| Formula | Symmetry | System | Theory | Remark | Net moment [μB/atom] | measured |
|---|---|---|---|---|---|---|
| Na2MnF6 | P-31m | - | DFT (r2SCAN) | - | 0.33 | - |
| orthorhombic CoCu5Pd3 | Imm2 | - | TM | doubtful: the cells may be in different spin or electronic states, so their differences needn't come from the stated change | 0.25 | - |
| monoclinic BaCuMnSe3 | P21/m | - | SOGGA | - | 0.67 | - |
| KOsBr6 | R-3m | at 1 GPa | DFT (r2SCAN) | - | 0.38 | - |
| trigonal MoO6V2 | P-31m | +3.6% biaxial strain in the (0001) plane, other dimensions held | DFT (r2SCAN) | - | 0.44 | - |
| cubic FePd | Pm-3m | - | WC | not the ground state | 1.69 | Fe0.5Pd0.5 (alloy, Fm-3m): saturation moment per atom = 1.586 μB |
| orthorhombic IrMn3Si | P212121 | - | DFT (PBE) | - | 0.00 | - |
| AlB2-type B2Cr | - | - | BLYP+SOC | - | 0.27 | - |
| tetragonal Ge2MnPdY | I-4m2 | on the lattice of YMnNiGe2 | DFT (PBEsol) | - | 0.61 | - |
| orthorhombic MoO4Tl | Cmmm | - | DFT (r2SCAN) | - | 0.17 | - |
| CoPt2Fe | P4/mmm | - | DFT (r2SCAN) | - | 1.50 | - |
| orthorhombic Fe12GaGe3 | Imm2 | spins ferromagnetic | DFT (PBEsol) | - | 1.55 | - |